DFT results

Al1 In1 Na2 Te4 (I-42m, No. 121) by HSEsol -> formation energy -0.75 eV/atom
Bi5 Cl1 Sr8 (I-4, No. 82) by r2SCAN+rVV10 -> formation energy -1.32 eV/atom
Ir3 Mg1 (P6_3/mmc, No. 194) by r²SCAN -> formation energy -0.07 eV/atom
inverse Heusler Mn2RuSi by r²SCAN -> formation energy -0.37 eV/atom
Hf2 O1 Zr1 (Cmmm, No. 65) by r²SCAN -> formation energy -1.47 eV/atom
Bi2 Mg2 Yb1 (P-3m1, No. 164) by r²SCAN -> formation energy -0.65 eV/atom
Lu3Al (P63/mmc) by r²SCAN -> formation energy -0.21 eV/atom
C1 Sc1 Ta1 (P-3m1, No. 164) by GGA-PBEsol -> formation energy -0.58 eV/atom
Bi2 Cd1 Mn1 O6 (C2/c, No. 15) by r2SCAN+U -> formation energy -1.52 eV/atom
Ce5 O12 V2 (C2/m, No. 12) by r2SCAN+U -> formation energy -3.49 eV/atom
Ba2NbO4 (I4/mmm) by r²SCAN -> formation energy -3.03 eV/atom
MoAlB MAB phase by r²SCAN -> formation energy -0.49 eV/atom [observed: formation enthalpy -132 kJ/mol (layered orthorhombic MoAlB, ceramic, 298 K, thermal analysis and calorimetry with literature data for MoB and Al)]
Hf1 Li2 O6 W1 (R3, No. 146) by GGA-PBEsol -> formation energy -2.63 eV/atom
Ho2 La1 S4 (Cmcm, No. 63) by r²SCAN -> formation energy -2.45 eV/atom
hexagonal GeO2 by HSE06 -> formation energy -1.68 eV/atom [observed: formation enthalpy -550 kJ/mol, or -1.9 eV/atom (298 K, thermochemical tables)]
O5 P1 Sb1 (C2/c, No. 15) by r²SCAN -> formation energy -1.94 eV/atom
Mo1 O6 Sc2 (P4_2/mnm, No. 136) by PBE0 -> formation energy -2.90 eV/atom
La6 Mo1 O12 (R-3, No. 148) by r²SCAN -> formation energy -3.44 eV/atom
CdCrO4 (Cmcm) by HSE06+D3 -> formation energy -1.40 eV/atom
monoclinic wolframite ScNbO4 by r2SCANh -> formation energy -3.39 eV/atom
Hf6 N1 (P-31m, No. 162) by r²SCAN -> formation energy -0.61 eV/atom
Pd8Ge (I4/mmm) by r²SCAN -> formation energy -0.16 eV/atom
La2 P1 Si1 (Cmcm, No. 63) by LDA -> formation energy -1.15 eV/atom
Sc4SbTe3 (I4/mmm) by r2SCAN+D4 -> formation energy -1.27 eV/atom
Cr2 Mn1 S4 (C2/m, No. 12) by r²SCAN -> formation energy -1.08 eV/atom
Ba1 N2 Si1 (Cmce, No. 64) by r²SCAN -> formation energy -1.37 eV/atom
Ga1 O6 Y3 (Cmc2_1, No. 36) by r²SCAN -> formation energy -3.45 eV/atom
La1 Na3 O3 (Pm-3m, No. 221) by r2SCANh -> formation energy -2.21 eV/atom
Cu1 Ge1 Li1 (P-6m2, No. 187) by r²SCAN -> formation energy -0.19 eV/atom
As1 Sb3 Te6 (P2_1/m, No. 11) by r2SCAN+D4 -> formation energy -0.06 eV/atom
ordered ScSe0.75S0.25 (R-3m, No. 166) by r²SCAN -> formation energy -1.88 eV/atom
In3Te2 (R-3m) by r²SCAN -> formation energy -0.34 eV/atom